Computed values

1. Hg3V2O6 (P2_1/c): r²SCAN calculated band gap 1.63 eV
2. GdBiFe2O6 (R3): HSE calculated band gap 3.13 eV; vs lab value: GdBiFe2O6 (alloy, Pnma): band gap 1.8 eV (UV-vis absorption)